Simulation summary

Experiment gives bulk BiSb3Te6 (alloy, R-3m) a band gap of 0.17 eV (FTIR absorption edge).
Task: estimate the HISS result for BiSb$_{3}$Te$_{6}$(100) surface (space group Imm2) (4.3 Å thick layer).
Answer: calculated band gap 0.00 eV

Q: What does HSE12 give for Bi$_{2}$AgPt(10$\bar{1}$0) surface (space group P$\bar{3}$m1) (7.7 Å thick layer)?
A: The calculated band gap is 0.00 eV.

Task: estimate the HISS+SOC result for the (101) surface of Rb2TeO2F4 (space group I4/m) (5.1 Å film).
Answer: calculated band gap 6.52 eV

Task: estimate the PBEsol result for Cd$_{4}$Ni$_{16}$LuY$_{3}$ (space group P$\bar{4}$3m).
Answer: calculated band gap 0.00 eV

Task: estimate the HSE06 result for Al$_{3}$Pt$_{3}$ZrHf$_{2}$ (space group Amm2).
Answer: calculated band gap 0.00 eV

Task: estimate the r2SCAN+SOC result for Bi$_{6}$AuPd$_{3}$Sb$_{2}$(0001) surface (space group R$\bar{3}$) (11.9 Å thick layer).
Answer: calculated band gap 0.00 eV

In the lab, ZnP2 (P43212) shows a band gap of 2.22 eV (roughly, an indirect gap, at 4.2 K, by optical absorption, on a single crystal).
Task: estimate the mBJ result for ZnP$_{2}$ (space group Pna2$_{1}$).
Answer: calculated band gap 2.08 eV

Task: estimate the HSE06 result for Ga$_{6}$CrLa$_{2}$(110) surface (space group Fm$\bar{3}$m) (6.3 Å thick layer) (remark: not the ground state).
Answer: calculated band gap 0.00 eV

Task: estimate the PBEsol+DMFT result for CoMoNb$_{2}$(110) surface (space group Fm$\bar{3}$m) (4.4 Å thick layer).
Answer: calculated band gap 0.00 eV

Task: estimate the HSE06 result for Ga$_{2}$In$_{4}$Sr$_{3}$(010) surface (space group C2/m) (9.7 Å thick layer).
Answer: calculated band gap 0.00 eV

Task: estimate the r2SCAN+D3(BJ) result for GaIn$_{2}$P$_{2}$Sb (space group Imm2).
Answer: calculated band gap 0.81 eV

Task: estimate the HSE06 result for the (100) surface of ScRhAu2 (space group I4/mmm) (5.8 Å film).
Answer: calculated band gap 0.00 eV

Task: estimate the r²SCAN result for Ag$_{4}$Au$_{5}$Pt(110) surface (space group P4/mmm) (8.1 Å thick layer).
Answer: calculated band gap 0.00 eV

Q: What does HSE06 give for BiLaO$_{3}$ (space group Pnma)?
A: The calculated band gap is 3.85 eV.

Q: What does LDA give for Cu$_{2}$SiSe$_{3}$ (space group Cc)?
A: The calculated band gap is 0.20 eV.

Task: estimate the HSE06 result for ReCs$_{2}$FBr$_{5}$(100) surface (space group I4mm) (14.9 Å thick layer) (remark: not the ground state).
Answer: calculated band gap 2.62 eV

Task: estimate the rVV10 result for a sheet of MgSn2O3 (space group Pmm2) (2 layers).
Answer: calculated band gap 1.50 eV

As measured, bulk Pt3In (Cu3Au type, Pm-3m) has a band gap of 0 eV (a metal, no gap).
Task: estimate the HSE06 result for the (111) surface of L12 Pt3In (space group Pm-3m) (6.9 Å film).
Answer: calculated band gap 0.00 eV

Q: What does HSE06 give for Sn$_{2}$VHfO$_{8}$ (space group Immm)?
A: The calculated band gap is 2.80 eV.

Task: estimate the HSE06 result for PtTeCl$_{2}$ (space group P$\bar{1}$).
Answer: calculated band gap 1.84 eV

Q: What does HSE06 give for Sn$_{2}$Au$_{3}$Sb(100) surface (space group C2/c) (10.2 Å thick layer)?
A: The calculated band gap is 0.00 eV.

Q: What does PBEsol give for TiWHf$_{2}$O$_{8}$(100) surface (space group Imm2) (10.0 Å thick layer)?
A: The calculated band gap is 0.00 eV.

Task: estimate the PBEsol result for Nb$_{3}$TiCN$_{3}$(11$\bar{2}$0) surface (space group R3m) (7.7 Å thick layer).
Answer: calculated band gap 0.00 eV

Task: estimate the HSE06 result for Au$_{3}$AgCs$_{6}$I$_{2}$ (space group C2).
Answer: calculated band gap 2.33 eV

Task: estimate the HSE06 result for the (110) surface of HfNb2CN2 (space group I4mm) (6.7 Å film).
Answer: calculated band gap 0.00 eV

Task: estimate the HSE12s result for AlInZr$_{2}$(100) surface (space group I$\bar{4}$m2) (6.2 Å thick layer).
Answer: calculated band gap 0.00 eV

Q: What does HSE06 give for ZnAu$_{4}$Mg$_{3}$(110) surface (space group P4/mmm) (9.2 Å thick layer)?
A: The calculated band gap is 0.00 eV.

Task: estimate the HSE06 result for Ga$_{2}$Sc$_{6}$N (space group Fm$\bar{3}$m).
Answer: calculated band gap 0.00 eV

Task: estimate the r2SCAN+D3(BJ) result for NH$_{4}$At (space group P$\bar{4}$3m).
Answer: calculated band gap 2.98 eV

Task: estimate the PBEsol result for η-Ni$_{3}$Ti(0001) surface (6.2 Å thick layer).
Answer: calculated band gap 0.00 eV

Q: What does r²SCAN give for SnRh$_{8}$(001) surface (space group I4/mmm) (5.8 Å thick layer)?
A: The calculated band gap is 0.00 eV.

As measured, TaN (P-62m) has a band gap of 0 eV (ε, hexagonal, a metal, no gap).
Q: What does vdW-DF-C09 give for epsilon-TaN (space group P$\bar{6}$2m)?
A: The calculated band gap is 0.00 eV.